Heusler Co2FeGa by r2SCAN meta-GGA → formation energy per atom -0.25 eV/atom; vs lab value: formation enthalpy -103 kJ/mol (give or take 0.027, at 298 K, by direct synthesis calorimetry)
Pb31TcSe32 (space group I4/mmm, No. 139) by r²SCAN+rVV10 → cell volume per atom 28.7 Å³/atom
LaAgF4(1 0 0) surface (space group P4/mmm, No. 123) by r2SCAN meta-GGA → surface energy per unit area 0.53 J m⁻²
NdBO3 (space group P-1) by HSE06 hybrid DFT (remark: 4f levels left out) → calculated minimum vertical gap between the valence and conduction bands 6.95 eV, calculated fundamental gap including spin–orbit effects 6.79 eV
Sr2ZnAsN (space group P4/mmm, No. 123) by r²SCAN+rVV10 → G 46 GPa, elastic modulus (E) 112 GPa
cadmium hydroxychloride (Cd(OH)Cl) (space group P6_3mc, No. 186), scheme: MBD-FI, parts: layers by HSE06+MBD-FI (on r²SCAN+rVV10's structures) → E_exf (HSE06+MBD-FI) 39.4 meV/Å^2
NiGaSn (space group I4/mmm, No. 139), neutral vacant nickel site by r2SCAN meta-GGA → total magnetic moment change ΔM upon vacancy formation 0.00 μ_B
MgHgZn2Se4 (space group I-42m, No. 121), hydrogen at an interstitial site by r²SCAN+rVV10, against HSE06's band edges → depth of the defect's deepest level from the nearer band edge 0.37 eV, donor ionisation energy (E_C − E_D) 0.37 eV, E_A − E_V 1.61 eV, E_f(H_i⁺, E_F = E_VBM) 0.47 eV
LiRhAl2 (space group Fm-3m, No. 225) by r²SCAN+rVV10 → cell volume per atom 13.4 Å³/atom; vs lab value: volume 13.35 Å³/atom (diffraction)
ScAl (space group Cmcm, No. 63) by r2SCAN meta-GGA → ρ 2.97 g/cm³, energy relative to the most stable decomposition products 39 meV/atom, cohesion energy 4.25 eV/atom, DOS at the Fermi level 0.64 per eV per atom
Mo32SeS63 (space group P3m1, No. 156) by r²SCAN+rVV10 → ρ 4.94 g/cm³, energy relative to the most stable decomposition products 0 meV/atom, cohesion energy 5.04 eV/atom
V2Mo2C3 (space group C2/m, No. 12), dilute Sb solute by r2SCAN meta-GGA → antimony heat of solution 4.49 eV, solution energy of Sb at the solubility limit 4.49 eV, Sb impurity relaxation volume Ω_rel 5.2 Å3
Y2Ag (space group I4/mmm) by r2SCAN meta-GGA → magnetization M 0.00 μ_B/atom
Ti2Ge(2 0 1) surface (space group Pnma, No. 62) by r2SCAN meta-GGA → surface energy per unit area 2.01 J m⁻²
Co2Al3 (space group I4/mmm, No. 139) by r2SCAN meta-GGA → ρ 5.42 g/cm³, energy relative to the most stable decomposition products 19 meV/atom, cohesion energy 4.50 eV/atom, DOS at the Fermi level 0.24 per eV per atom
Zr6Pb2O (space group P4/mnc), (001) surface by r2SCAN meta-GGA → surface energy per unit area 1.35 J m⁻²
BaPd3Cu2 (space group P6/mmm, No. 191) by DFT (PBEsol) → bulk modulus K 113 GPa
Sr8LaZr7O24(0 2 1) surface (space group P-1, No. 2) by r2SCAN meta-GGA → surface energy per unit area 1.10 J m⁻²
Fe3GaSi2 (space group P-3m1), elements: metals by r2SCAN meta-GGA → energy cost of the most favourable interchange of two atoms of different species -0.08 eV
Ta3C (space group C2/m) by r2SCAN meta-GGA → G 104 GPa, elastic modulus (E) 273 GPa
LaNbSi (space group P4/nmm, No. 129) by r2SCAN meta-GGA → bulk modulus K 71 GPa
Mg3Cu2Si2 (space group Pbcm, No. 57), elements: metals by r2SCAN meta-GGA → energy cost of the most favourable interchange of two atoms of different species 0.92 eV
KInO2 (space group R-3m) by r2SCAN meta-GGA → bulk modulus K 101 GPa
orthorhombic Gd2TiO5 by r2SCAN meta-GGA (remark: the magnetic order is undecided) → largest local moment 6.87 μ_B, magnetisation μ_0M 0.00 T, E(lowest non-FM order) − E(FM) -3 meV per magnetic atom